Computed values

With r²SCAN, we obtain for CaNi2Ge2 (I4/mmm) a pressure coefficient of the highest zone-center phonon frequency of 3.47 cm⁻¹ per GPa, a Grüneisen parameter γ of the highest Γ-point mode of 1.30, a pressure derivative of the highest Raman-active phonon frequency of 3.81 cm⁻¹ per GPa, a smallest zone-centre mode Grüneisen parameter γ$_i$ (ω > 50 cm⁻¹) of 1.30, a bulk modulus from hydrostatic compression of 97 GPa and a highest Γ-point phonon frequency without LO–TO splitting of 258 cm-1. Calculations on AsGaOSr (P6$_3$mc) with r²SCAN yield a shear modulus of elasticity of 38 GPa and a Young modulus of 96 GPa. With r2SCAN+rVV10, we obtain for In2Te (P4/nmm) a volume per atom of 29.2 Å³/atom. With r²SCAN, we obtain for the (310) surface of yttrium thorium silicide (YTh$_2$Si$_2$) (P4/mbm) an E$_{vac}$ − E$_F$ of 3.32 eV. With a learned potential, quasi-harmonic to first order, on a structure that the potential relaxed and DFT didn't, we obtain for Fe3B2 (P4/mbm) an α$_c$ (300 K, MLIP) of 6.2 ×10⁻⁶ K⁻¹. With r²SCAN, we obtain for Sc2GeSe (I41/amd) a formation energy of -1.43 eV atom⁻¹. With r²SCAN, we obtain for LaCo2Ga5 (Immm) a formation energy of -0.41 eV atom⁻¹. Calculations on zinc manganese sulfide (Zn$_3$MnS$_4$) (P3m1) (start: HSE06) with spin-polarised G0W0@HSE06 (with r2SCAN+U's spin-orbit coupling added) yield an E$_g$ (HSE06+G0W0+SOC) of 3.93 eV, an energy separation between spin-up and spin-down conduction band minima from one-shot GW on HSE06 with spin-orbit interaction of 0.00 eV and an offset of the lowest unoccupied d level above the conduction band edge from HSE06-based G₀W₀ including spin-orbit coupling of 0.59 eV. With HSE, we obtain for Magnéli phase O$_9$V$_5$ a theoretical bandgap of 1.47 eV. Experiment gives it a band gap of 0.2 eV. Calculations on palladium (Pd) (Fm-3m) (spin-paired calculation) with r²SCAN yield a formation energy of 0.01 eV atom⁻¹. Calculations on RuSi4P4 (P1) with HSE yield a theoretical bandgap of 2.23 eV. When RuSi4P4 (P1) is measured, the band gap is 1.9 eV (powder, diffuse reflectance). With r2SCAN+U, we obtain for lanthanum copper oxide (La$_3$CuO$_6$) (P2/m) a volume per atom of 14.9 Å³/atom. With r²SCAN, we obtain for the (100) surface of strontium nickel niobium oxide (Sr$_2$NiNbO$_6$) (I4/m) a specific surface energy of 1.29 J m-2. With r²SCAN, we obtain for lithium beryllium hydride (LiBeH$_3$) (C2) a volume per atom of 9.1 Å³/atom. Experimentally, LiBeH3 (Pnma) has a volume of 6.30 Å³/atom (diffraction). Calculations on an orthorhombic perovskite calcium titanate(001) slab with r²SCAN yield a specific surface energy of 1.13 J m-2. Calculations on Ca4N2S (Cmcm) with r2SCAN+rVV10 yield a volume per atom of 18.7 Å³/atom. Calculations on the (112) surface of scandium cobalt germanide (ScCo$_4$Ge$_6$) (I-42m) (spin-paired calculation) with r²SCAN yield a specific surface energy of 1.36 J m-2. Calculations on intermetallic Au$_2$MnAl (Fm-3m) with r²SCAN yield a shear modulus of elasticity of 26 GPa and a Young modulus of 74 GPa. Calculations on TiMn2Ga5 (I4/mmm) with r²SCAN yield a volume per atom of 14.5 Å³/atom. Calculations on Ca$_2$O$_{12}$Si$_4$Zr (P2$_1$/m) with diffusion Monte Carlo on cohesion (with LDA's fixed nodes) yield a DMC cohesive energy of 6.61 eV atom⁻¹. Calculations on Nb3N2 (R-3c) with r²SCAN yield a formation energy of -1.13 eV atom⁻¹. With r2SCAN+rVV10, we obtain for AsCdP (I2$_1$2$_1$2$_1$) a density ρ of 5.17 g/cm^3, an E$_{compound}$ − E$_{competing}$ phases of 24 meV/atom and a cohesive energy of 2.78 eV atom⁻¹. Calculations on Ca2GaPS5 (Pnma) (no spin) with r2SCAN+rVV10 yield a volume per atom of 21.6 Å³/atom. With r²SCAN, we obtain for the (001) surface of ThNi2Al (Pmma) (no spin) a specific surface energy of 1.11 J m-2.